MEAM (force field) predicts that tetragonal FeCo₂Ni (P4/mmm) (-1% [100] uniaxial strain) has a cell volume per atom of 11.2 Å³/atom.
r2SCAN gives cubic perovskite SrTiO₃ (-4.5% biaxial (111) strain at constant perpendicular cell length) a directionally averaged hole effective mass (harmonic mean) of 1.098 mₑ, a total energy per atom referenced to zero strain of 77.76 meV atom⁻¹ and an avg. in-plane stress (+ = tension) of -25.72 GPa.
PET-OMat-S (machine-learned potential) predicts that trigonal Zn₂SeTe (P3m1) (remark: without LO-TO splitting) has a highest-frequency Γ mode without LO–TO splitting of 197 cm^-1.
PBE predicts that orthorhombic Pb₃GeSn₂ (Imm2) ([100]–[010] shear strain: +1.5%) has an average nearest-neighbor distance ⟨dNN⟩ of 2.870 Å, a shortest bond length from Ge to its first coordination sphere of 2.768 Å and a maximum distance from Ge to its first-shell neighbors of 2.837 Å.
PBEsol predicts that delta′-NbN (P6₃/mmc) (+2% [0001] uniaxial strain) (remark: without LO-TO splitting) has a highest-frequency Γ mode without LO–TO splitting of 641 cm^-1.
PET-MAD-S 1.6 (machine-learned potential) gives tetragonal BaSrZr₂O₆ (P4/mmm) ((001) biaxial strain, ε = +0.75%) a total energy per atom referenced to zero strain of 1.818 meV atom⁻¹ and an avg. in-plane stress (+ = tension) of 2.614 GPa.
PET-OMat-S (machine-learned potential) predicts that tetragonal GaInNSb (P4/mmm) has a formation enthalpy of 0.66 eV atom⁻¹.
vdW-DF-cx gives stannite Cu2MnSnS4 (I-42m) (+2.25% biaxial strain in the (001) plane) a net magnetization of 0.60 μB per atom. Measurements on unstrained Cu2MnSnS4 (I-42m) find a saturation moment per atom of 0.5875 μB (in a saturating field, 1.4 K, vibrating-sample magnetometry).